monoclinic Pd5Ge (C2/m), keeping the Cu5Ge lattice; HISS; average DOS within approximately ±0.2 eV of the Fermi level 0.385 states/eV per atom
YNiSiN (P4/nmm); DFT (LDA); mean atomic volume 13.0 A^3/atom
MgCd4S5 (I-4m2); DFT-PBEsol; static dielectric constant ε0 9.0
rhombohedral KBiSe2 (R3m), pressurized to 1.5 GPa; DD-RSH-CAM; calculated energy gap 1.74 eV [expt.: KBiSe2 (R-3m): optical gap 1.09 eV (at room temperature, by diffuse reflectance, on a powder)]